Within r2SCAN, NbTiCN (space group R3m) (at 7.5 GPa) is found to have a lattice parameter a of 3.056 angstrom, a unit-cell parameter c of 15.10 angstrom, a volumetric mass density of 6.802 g/cm³, an average nearest-neighbour interatomic distance of 2.142 angstrom and an average of the 6 shortest interatomic distances from the Nb site of 2.196 angstrom.
Within HSE06, NaLi3B2F10 (space group C2/m) is found to have a lattice parameter a of 12.90 angstrom, a lattice constant b of 5.351 angstrom, a volumetric mass density of 2.396 g/cm³, an average nearest-neighbour interatomic distance of 1.613 angstrom, a β (conventional cell) of 113.3 degrees and a distance from fluorine to the closest atom in its first coordination shell of 1.391 angstrom.
Within PBEsol, Ag3PdNi (space group P2/m) (at 4 GPa) is found to have a lattice parameter a of 4.764 angstrom, a lattice constant b of 2.755 angstrom, a unit-cell parameter c of 11.22 angstrom, a volumetric mass density of 11.13 g/cm³, an average nearest-neighbour interatomic distance of 2.670 angstrom and a distance from silver to the closest atom in its first coordination shell of 2.620 angstrom.
Within HSE06, Rb3ClBr2 (space group Immm) is found to have a lattice parameter a of 4.851 angstrom, a lattice constant b of 6.884 angstrom, a unit-cell parameter c of 14.58 angstrom, a volumetric mass density of 3.080 g/cm³, an average nearest-neighbour interatomic distance of 3.401 angstrom and an average nearest-neighbor distance around Rb (CN = 6) of 3.437 angstrom.
Within r2SCAN, Zr3NiO (space group Cmcm) is found to have a lattice parameter a of 3.336 angstrom, a lattice constant b of 10.95 angstrom, a unit-cell parameter c of 8.785 angstrom, a volumetric mass density of 7.214 g/cm³, an average nearest-neighbour interatomic distance of 2.366 angstrom and a distance from nickel to the closest atom in its first coordination shell of 2.649 angstrom.
ordered Ga0.5Al0.5N (space group R3m) (at 2 GPa) was studied in r2SCAN, where its lattice parameter a equals 3.127 angstrom, its unit-cell parameter c equals 15.32 angstrom, its volumetric mass density equals 4.787 g/cm³, its average nearest-neighbour interatomic distance equals 1.896 angstrom, its distance from aluminum to the closest atom in its first coordination shell equals 1.877 angstrom and its longest Al–X distance (X = first-shell neighbor) equals 1.900 angstrom.
MnWF6 (space group R-3) was studied in PBEsol (remark: doubtful), where its lattice parameter a equals 5.544 angstrom and its unit-cell parameter c equals 14.10 angstrom.
Within r2SCAN, SrIrZnCd (space group Cm) is found to have a lattice parameter a of 7.931 angstrom, a lattice constant b of 4.604 angstrom, a unit-cell parameter c of 5.948 angstrom, a volumetric mass density of 7.801 g/cm³, an average nearest-neighbour interatomic distance of 2.746 angstrom and an average nearest-neighbor distance around Zn (CN = 6) of 2.734 angstrom.
Rb3BiF6 (space group R3) was studied in r2SCAN, where its lattice parameter a equals 6.829 angstrom, its unit-cell parameter c equals 16.31 angstrom, its volumetric mass density equals 4.381 g/cm³, its average nearest-neighbour interatomic distance equals 2.417 angstrom and its average nearest-neighbor distance around Rb (CN = 6) equals 2.816 angstrom.
Within r2SCAN, V2RhC (space group P63/mmc) is found to have a lattice parameter a of 2.853 angstrom, a unit-cell parameter c of 12.89 angstrom, a volumetric mass density of 7.924 g/cm³ and an average nearest-neighbour interatomic distance of 2.165 angstrom.
LuAgO (space group P4/nmm) was studied in r2SCAN, where its lattice parameter a equals 3.773 angstrom, its unit-cell parameter c equals 7.324 angstrom, its volumetric mass density equals 9.517 g/cm³, its average nearest-neighbour interatomic distance equals 2.387 angstrom and its average nearest-neighbor distance around Lu (CN = 4) equals 2.172 angstrom.
In experiments on NiRe2O8 (P-3m1), a = 5.672 Å (single crystal, 295 K, single-crystal X-ray diffraction). nickel perrhenate (NiRe2O8) (space group P-3m1) was studied in r²SCAN+rVV10, where its lattice parameter a equals 5.643 angstrom, its volumetric mass density equals 5.630 g/cm³, its average nearest-neighbour interatomic distance equals 1.747 angstrom, its distance from nickel to the closest atom in its first coordination shell equals 1.989 angstrom and its longest Ni–X distance (X = first-shell neighbor) equals 1.989 angstrom.
Ba2SrPbPt2O6 (space group Cm) (-1.6% biaxial strain in the (010) plane) was studied in HSE06, where its lattice parameter a equals 13.44 angstrom, its lattice constant b equals 4.034 angstrom, its unit-cell parameter c equals 7.432 angstrom, its volumetric mass density equals 9.057 g/cm³, its average nearest-neighbour interatomic distance equals 2.193 angstrom and its distance from oxygen to the closest atom in its first coordination shell equals 2.025 angstrom.
Within r2SCAN, ZrRhAuZn (space group I-4m2) is found to have a lattice parameter a of 4.075 angstrom, a unit-cell parameter c of 7.859 angstrom, a volumetric mass density of 11.62 g/cm³ and an average nearest-neighbour interatomic distance of 2.830 angstrom.
Within PBEsol, V2Al3 (space group P-1) is found to have a lattice parameter a of 3.349 angstrom, a lattice constant b of 4.869 angstrom, a unit-cell parameter c of 4.943 angstrom, a volumetric mass density of 4.265 g/cm³, an average nearest-neighbour interatomic distance of 2.585 angstrom and an average nearest-neighbor distance around Al (CN = 12) of 2.755 angstrom.
Within r2SCAN, TiNbVW (space group F-43m) is found to have a lattice parameter a of 6.335 angstrom, a volumetric mass density of 9.811 g/cm³, an average nearest-neighbour interatomic distance of 2.743 angstrom, a distance from tungsten to the closest atom in its first coordination shell of 2.743 angstrom and a longest W–X distance (X = first-shell neighbor) of 2.743 angstrom.
Within PBEsol, Na2SrO2 (space group P-3m1) is found to have a lattice parameter a of 3.741 angstrom, a unit-cell parameter c of 6.175 angstrom, a volumetric mass density of 3.674 g/cm³, an average nearest-neighbour interatomic distance of 2.377 angstrom and an average nearest-neighbor distance around Na (CN = 7) of 2.503 angstrom.
Ga2GeSe (space group I-42d) (at 2 GPa) was studied in HSE06, where its lattice parameter a equals 5.689 angstrom, its unit-cell parameter c equals 11.50 angstrom, its volumetric mass density equals 5.192 g/cm³, its average nearest-neighbour interatomic distance equals 2.442 angstrom, its distance from selenium to the closest atom in its first coordination shell equals 2.539 angstrom and its longest Se–X distance (X = first-shell neighbor) equals 2.539 angstrom.
Within r2SCAN, Hg2Zn3S3Te2 (space group R3m) is found to have a lattice parameter a of 4.139 angstrom, a unit-cell parameter c of 51.56 angstrom, a volumetric mass density of 6.178 g/cm³ and an average nearest-neighbour interatomic distance of 2.452 angstrom.
In experiments on As2Se3 (C2/m), a = 13.37, b = 3.73, c = 9.31 Å (powder, diffraction, on the paper's own axes). In experiments on unstrained As2Se3 (amorphous, glass), the density is 4.64 g/cm³. Within r²SCAN+D3(BJ), arsenic triselenide (As2Se3) (space group C2/m) (-1.5% uniaxial strain along [010]) is found to have a lattice parameter a of 13.69 angstrom, a lattice constant b of 3.675 angstrom, a unit-cell parameter c of 9.563 angstrom, a volumetric mass density of 5.356 g/cm³, an average nearest-neighbour interatomic distance of 2.475 angstrom and a distance from arsenic to the closest atom in its first coordination shell of 2.415 angstrom.
HfSiC2 (space group P63mc) was studied in r2SCAN, where its lattice parameter a equals 3.360 angstrom, its unit-cell parameter c equals 10.73 angstrom, its volumetric mass density equals 7.303 g/cm³, its average nearest-neighbour interatomic distance equals 1.947 angstrom, its distance from hafnium to the closest atom in its first coordination shell equals 2.079 angstrom and its longest Hf–X distance (X = first-shell neighbor) equals 2.232 angstrom.
Within r2SCAN, PbGe2Te3 (space group Cm) (-2% biaxial strain in the (001) plane) is found to have a lattice parameter a of 7.962 angstrom, a lattice constant b of 12.74 angstrom, a unit-cell parameter c of 4.673 angstrom, a volumetric mass density of 6.359 g/cm³, an average nearest-neighbour interatomic distance of 2.867 angstrom and a distance from tellurium to the closest atom in its first coordination shell of 2.811 angstrom.
Measurements on Sb2Se2Te (R-3m) find a = 4.12, c = 29.5 Å (hexagonal, single crystal, approximate, end of single-phase solid solution range). Sb2Se2Te (space group R-3m) was studied in r²SCAN+D3(BJ), where its lattice parameter a equals 4.111 angstrom, its unit-cell parameter c equals 29.46 angstrom, its volumetric mass density equals 6.114 g/cm³, its average nearest-neighbour interatomic distance equals 2.874 angstrom, its distance from tellurium to the closest atom in its first coordination shell equals 3.139 angstrom and its longest Te–X distance (X = first-shell neighbor) equals 3.139 angstrom.
Within r2SCAN, CsAlS2 (space group C2/c) (+2.4% uniaxial strain along [010]) is found to have a lattice parameter a of 7.466 angstrom, a lattice constant b of 12.69 angstrom, a unit-cell parameter c of 5.785 angstrom, a volumetric mass density of 2.933 g/cm³, an average nearest-neighbour interatomic distance of 2.618 angstrom and a distance from cesium to the closest atom in its first coordination shell of 3.703 angstrom.
Al2BAs3 (space group I-4m2) was studied in r2SCAN, where its lattice parameter a equals 3.776 angstrom, its unit-cell parameter c equals 16.59 angstrom, its volumetric mass density equals 4.066 g/cm³, its average nearest-neighbour interatomic distance equals 2.306 angstrom, its distance from arsenic to the closest atom in its first coordination shell equals 2.206 angstrom and its longest As–X distance (X = first-shell neighbor) equals 2.420 angstrom.
Nb8Ni3Ru (space group C2/m) (-2% biaxial strain in the (001) plane) was studied in r2SCAN, where its lattice parameter a equals 8.302 angstrom, its lattice constant b equals 7.131 angstrom, its unit-cell parameter c equals 6.613 angstrom, its volumetric mass density equals 9.127 g/cm³, its average nearest-neighbour interatomic distance equals 2.621 angstrom and its distance from nickel to the closest atom in its first coordination shell equals 2.620 angstrom.
In experiments on ZnSiAs2 (chalcopyrite, I-42d) at ambient pressure, the density is 4.715 g/cm³ (X-ray). zinc silicon arsenide (ZnSiAs2) (space group R3m) (at 6 GPa) was studied in r2SCAN, where its lattice parameter a equals 3.863 angstrom, its unit-cell parameter c equals 18.80 angstrom, its volumetric mass density equals 4.986 g/cm³, its average nearest-neighbour interatomic distance equals 2.309 angstrom, its distance from zinc to the closest atom in its first coordination shell equals 2.316 angstrom and its longest Zn–X distance (X = first-shell neighbor) equals 2.441 angstrom.
Experiment gives CHN (phase I (tetragonal, high-temperature), I4mm) at ambient pressure a = 4.63, c = 4.34 Å (diffraction). tetragonal CHN (space group I4mm) (at 1.5 GPa) was studied in HSE06+D3, where its lattice parameter a equals 4.108 angstrom, its unit-cell parameter c equals 4.203 angstrom, its volumetric mass density equals 1.265 g/cm³, its average nearest-neighbour interatomic distance equals 1.105 angstrom, its distance from carbon to the closest atom in its first coordination shell equals 1.083 angstrom and its longest C–X distance (X = first-shell neighbor) equals 1.149 angstrom.
Within r²SCAN+D3(BJ), ordered Hf0.5Zr0.5S2 (space group C2/m) (-3% uniaxial strain along [010]) is found to have a lattice parameter a of 12.19 angstrom, a lattice constant b of 3.539 angstrom, a unit-cell parameter c of 6.354 angstrom, a volumetric mass density of 4.889 g/cm³, an average nearest-neighbour interatomic distance of 2.531 angstrom and a distance from sulfur to the closest atom in its first coordination shell of 2.520 angstrom.
Within r2SCAN, Nb3In (space group P4/mmm) is found to have a lattice parameter a of 3.434 angstrom, a unit-cell parameter c of 6.395 angstrom, a volumetric mass density of 8.667 g/cm³, an average nearest-neighbour interatomic distance of 2.872 angstrom and an average nearest-neighbor distance around Nb (CN = 9) of 2.899 angstrom.
Within r²SCAN+D3(BJ), PtTiNb2S8 (space group P3m1) (-1.2% biaxial strain in the (0001) plane) is found to have a lattice parameter a of 3.384 angstrom, a unit-cell parameter c of 22.97 angstrom, a volumetric mass density of 4.996 g/cm³, an average nearest-neighbour interatomic distance of 2.430 angstrom, a distance from niobium to the closest atom in its first coordination shell of 2.474 angstrom and a longest Nb–X distance (X = first-shell neighbor) of 2.476 angstrom.
Within r2SCAN, ordered InAs0.8Sb0.2 (space group R3m) (at 0.5 GPa) is found to have a lattice parameter a of 4.371 angstrom, a unit-cell parameter c of 53.58 angstrom, a volumetric mass density of 5.594 g/cm³, an average nearest-neighbour interatomic distance of 2.653 angstrom, a distance from arsenic to the closest atom in its first coordination shell of 2.628 angstrom and a longest As–X distance (X = first-shell neighbor) of 2.662 angstrom.